{"formula": "rock-salt ThP", "case": "(100) surface plane", "xc": "DFT-r2SCAN", "WF [eV]": 2.9}
{"formula": "SbO(AsO4)", "sg": "No. 14", "case": "(110) surface plane", "xc": "HSE06, as a correction to r²SCAN+rVV10", "HSE06 ionization potential [eV]": 8.95}
{"formula": "PtCd", "sg": "P4/mmm", "xc": "DFT-r2SCAN", "heat of formation [eV atom⁻¹]": -0.4}
{"formula": "LaCrTeO6", "sg": "No. 163", "xc": "DFT-HSE06", "calculated E_g (direct) [eV]": 4.58}
{"formula": "Ra2PO2N2H", "sg": "No. 62", "xc": "r²SCAN+D4", "rigidity modulus [GPa]": 40, "Young's modulus [GPa]": 101}
{"formula": "NaCrTiO4", "sg": "No. 14", "case": "(010) surface plane", "xc": "DFT-r2SCAN", "ionization potential [eV]": 4.7}
{"formula": "Ag2HgSnTe4", "sg": "P3m1", "xc": "r²SCAN+rVV10", "atomic volume [A^3/atom]": 30}
{"formula": "Cu2GaAlO4", "sg": "No. 164", "xc": "the study of doping limits (r²SCAN, against HSE06's band edges)", "E_F − E_V at the p-type doping limit [eV]": -0.75}
{"formula": "KTi9NbGa26O5", "sg": "I4mm", "xc": "DFT-r2SCAN", "density [g/cc]": 6.55, "energy above the lowest-energy combination of other phases [meV atom⁻¹]": 76, "E_coh per atom [eV atom⁻¹]": 4.11, "total density of states (TDOS) at E_F [per eV per atom]": 0.27}
{"formula": "Ti2B", "sg": "No. 225", "case": "(331) surface plane", "xc": "DFT-r2SCAN", "surface energy σ [J m-2]": 2.3}
{"formula": "Mg15CdO16", "sg": "No. 123", "xc": "DFT-HSE06", "calculated band gap E_g [eV]": 3.5}
{"formula": "CsRbS4", "sg": "No. 122", "xc": "r²SCAN+rVV10", "atomic volume [A^3/atom]": 33}
{"formula": "fluorite EuF2", "xc": "DFT-r2SCAN", "density [g/cc]": 6.44, "energy above the lowest-energy combination of other phases [meV atom⁻¹]": -78, "E_coh per atom [eV atom⁻¹]": 5.40, "experiment": "density = 6.495 g/cm³ (cubic)"}
{"formula": "Hf2AuB3", "sg": "No. 63", "xc": "DFT-r2SCAN", "heat of formation [eV atom⁻¹]": -0.9}
{"formula": "K2TaNbO6", "sg": "No. 99", "xc": "DFT-r2SCAN", "calculated E_g (direct) [eV]": 2.30, "calculated electronic band gap E_g with SOC included [eV]": 2.25, "experiment": "KTa0.5Nb0.5O3 (alloy): band gap = 3.6 eV"}
{"formula": "GdAs23Te12Se24", "sg": "No. 8", "xc": "r²SCAN+rVV10", "atomic volume [A^3/atom]": 26}
{"formula": "BiAuO3", "sg": "No. 57", "xc": "DFT-HSE06", "calculated band gap E_g [eV]": 1.9}
{"formula": "Si3N4", "sg": "No. 12", "xc": "DFT-HSE06", "calculated E_g (direct) [eV]": 5.17, "experiment": "Si3N4 (Fd-3m): band gap = 5.05 eV"}
{"formula": "NaAlSnP2", "sg": "R3m", "xc": "DFT-HSE06", "calculated E_g (direct) [eV]": 2.32}
{"formula": "K2AlH5", "sg": "No. 123", "xc": "HSEsol", "heat of formation [eV atom⁻¹]": -0.3}
{"formula": "GeAs2Se4", "sg": "No. 166", "xc": "the study of doping limits (r²SCAN+rVV10, against HSE06's band edges)", "n-type doping limit (E_CBM − E_F) [eV]": 0.95, "E_F − E_V at the p-type doping limit [eV]": 0.36, "minimum of the electron and hole doping limits [eV]": 0.36}
{"formula": "Ga8Si48Te7", "sg": "No. 160", "case": "(0001) surface plane", "xc": "r²SCAN+D4", "surface energy σ [J m-2]": 0.1}
{"formula": "HoCuZn2O4", "sg": "No. 164", "xc": "DFT-r2SCAN", "rigidity modulus [GPa]": 40, "Young's modulus [GPa]": 110}
{"formula": "keithconnite (Pd20Te7)", "case": "(11-23) surface plane", "xc": "DFT-r2SCAN", "WF [eV]": 4.7}